| Compound | Symmetry | System | experiment | Theory | Remark | Result |
|---|---|---|---|---|---|---|
| PtCu | P4/mmm | at 3 GPa | - | DFT-PBE | - | average DOS within approximately ±0.2 eV of the Fermi level 0.876 states/eV per atom; mean magnitude of the group velocity on the Fermi surface 4.060 10⁵ m/s |
| Cs2HgS | Fm-3m | - | - | DFT-PBEsol | - | hole effective mass m_h* harmonically averaged over directions 0.992 m₀; Voigt–Reuss–Hill shear modulus 8.48 GPa; VRH-averaged elastic modulus E 21.99 GPa; stiffness matrix element C11 24.83 GPa; stiffness matrix element C12 14.67 GPa |
| NbNiSi | F-43m | - | - | PET-OMAD-S (machine-learned potential) | without LO-TO splitting | maximum zone-center phonon frequency (no LO-TO splitting) 300 cm-1 |
| gallium(II) telluride (GaTe) | P63/mmc | on the lattice of GaSe | - | PBE+D4 | - | average DOS within approximately ±0.2 eV of the Fermi level 0.052 states/eV per atom |
| PtSSe | - | sheet, +3% biaxial strain in its plane | - | DFT (LDA) | - | electron affinity χ 4.79 eV |
| MnAl4Sn | C2221 | - | - | DFT-PBE | - | mean atomic volume 17.1 A^3/atom |
| Ba2NbZrO6 | P4/mmm | -4.5% biaxial strain in the (100) plane | - | DFT-PBE | doubtful: it includes the strain energy of another functional's geometry | energy relative to the unstrained structure 108.2 meV/atom |
| indium(III) antimonide (InSb) | - | - | volume 33.85 Å³/atom (diffraction) | PET-OMat-S (machine-learned potential) | - | mean atomic volume 36.5 A^3/atom |